Calculated properties

compound  space group  case  method  remark  result  experiment
Bi2MgTe4  -  point defect Pb_Bi in a sheet, substitution level 1/8  MACE-MPA-0 (machine-learned potential)  -  substitution energy -0.06 eV  -
AgBaZn2  R3m, no. 160  (11-20) face, 9.0 Å thick  DFT-PBEsol  -  surface energy 0.75 J m⁻²  -
Cu2HgSnTe4  I-42m  Ru substituting for Cu, 1 in 8  DFT-r2SCAN  doubtful  substitution energy 1.76 eV  -
BaLa2O4  Cmcm, no. 63  point defect Ba_i (q = 0), 28-atom cell, μi = μi(pure element)  DFT-HSE06  doubtful: it includes the strain energy of another functional's geometry  formation energy 5.65 eV  -
CuMg4Pd5  P4/mmm, no. 123  -  HSE12  -  calculated energy band gap 0.00 eV  -
Mn3N2  P4/mmm, no. 123  point defect Ti_Mn (5-fold site), substitution level 1/24  DFT-PBEsol  -  D(E) averaged from about 0.4 eV below to about 0.4 eV above EF 0.634 states/eV per atom; spin polarisation near the Fermi level 0.31 %; total spin moment per cell 2.163 Bohr magnetons; largest local magnetic moment (spin contribution) 2.519 Bohr magnetons  -
HfS2Se2Ta  P2/m, no. 10  -  HSE06+D3(BJ)  -  calculated energy band gap 0.00 eV  -
Pd5CuIn4  P4/mmm  (110) surface, 9.1 Å film  DFT-PBEsol  doubtful  D(E) averaged from about 0.2 eV below to about 0.2 eV above EF 0.468 states/eV per atom  -
HfPdTaTi  P4mm, no. 99  (110) face, 6.8 Å thick  DFT-HSE06  -  electron work function 4.17 eV  -
AuCs2H5  I4mm, no. 107  -  DFT-HSE06  -  calculated energy band gap 2.33 eV  -
orthorhombic FeLuO3  -  (100) face, 8.3 Å thick  r2SCAN+rVV10  -  magnetic moment 1.00 Bohr magnetons per atom  -
CaMg8Pt4Sr2Y  Cm, no. 8  -  DFT-r2SCAN  -  mass per unit volume 5.682 g/cm3; ⟨dNN⟩ 2.811 Å; a-axis length 8.515 Å; lattice constant b 16.43 Å; c-axis lattice parameter 5.752 Å; interaxial angle β in the conventional cell 111.7 deg  -
Cd4ZnTe5  I-4  -  DFT-r2SCAN  -  a-axis length 10.22 Å; c-axis lattice parameter 6.472 Å  -
LaSSeY  R3m, no. 160  (11-20) face, 16.1 Å thick  r2SCAN+SOC  -  electron work function 2.43 eV  -
ordered Mg0.75Zn0.25O  Imm2, no. 44  point defect Hg_Zn, substitution level 1/8  DD-r2SCANH  -  calculated width of the largest electronic gap close to EF 5.136 eV; calculated gap between the highest occupied and lowest unoccupied levels 5.136 eV  -
double perovskite La2NaO6Ru  -  -  DFT-PBEsol  not the ground state  largest local magnetic moment (spin contribution) 1.623 Bohr magnetons  ordered moment = 1.87 μB (monoclinic double perovskite, for Ru, 4 K, neutron powder diffraction)
La4O12Zr3  R-3, no. 148  point defect N_O (4-fold site), substitution level 1/24  DD-r2SCANH  -  calculated gap between the highest occupied and lowest unoccupied levels 2.980 eV; total spin moment per cell 1 Bohr magnetons; largest local magnetic moment (spin contribution) 0.734 Bohr magnetons  -
O2RbSc  I-42d, no. 122  (110) face, 8.4 Å thick  DFT-PBEsol  -  calculated energy band gap 2.75 eV  -
Al2BaO7Sb2  R32, no. 155  -  SevenNet-0 (machine-learned potential)  -  average volume per atom 17.8 Å³ per atom  -
C6Nb3V2W  Pm, no. 6  point defect Vac_Nb (q = 0) (site 1 of 3), calculated in a cell of 24 atoms  DFT-HSE06  -  D(E) averaged from about 0.4 eV below to about 0.4 eV above EF 0.306 states/eV per atom  -
CNb6P2  C2/m, no. 12  point defect V_Nb (q = 0) (14-fold site), calculated in a cell of 27 atoms  optB88-vdW  -  D(E) averaged from about 0.4 eV below to about 0.4 eV above EF 0.507 states/eV per atom  -
Heusler FeCo2Ge  Fm-3m  Ir substituting for Co, 1 in 16  DFT-PBEsol  -  D(E) averaged from about 0.4 eV below to about 0.4 eV above EF 1.105 states/eV per atom; spin polarisation near the Fermi level -66.61 %; total spin moment per cell 42.37 Bohr magnetons; largest local magnetic moment (spin contribution) 2.786 Bohr magnetons  -
Ge6Sn  P-1, no. 2  point defect V_Sn (q = 0), supercell of 28 atoms, under germanium-rich conditions  DFT (LDA)  -  formation energy 2.35 eV  -
Pt4NiGa  Cmmm  -  BLYP  doubtful: it includes the strain energy of another functional's geometry  heat of formation -0.20 eV/atom  -